Calculated properties

When Mn2Al13 (space group P-1) is calculated with r²SCAN, the highest magnetic moment on any atom is 2.23 μB, the magnetisation μ_0M is 0.00 T, the absolute DOS spin polarization at E_F is 0.00 % and the energy of the lowest non-ferromagnetic order relative to the ferromagnetic state is -57 meV per magnetic atom.
We ran r2SCAN with independent particles and HSE06's gap, at long wavelengths on breyite (CaSiO3) (gap: HSE06, wavelength: 589, thickness: 500) and found that its long-wavelength refractive index (IPA) is 1.65 and its long-wavelength birefringence in the independent-particle approximation is 0.007. Experiment gives it a refractive index of 1.632 (wollastonite, at 589 nm, single listed value) and a size of the birefringence of 0.0135 (wollastonite, single crystal, average value for the natural mineral).
We ran r²SCAN on h-YFeO3 (space group P63/mmc) and found that its cell volume per atom is 13 Å3/atom. When YFeO3 (Pnma) is measured, the volume is 11.19 Å³/atom (diffraction).
We ran HSE06 on Ba2P2TeO9 (space group P-1) and found that its computed E_g is 5.2 eV.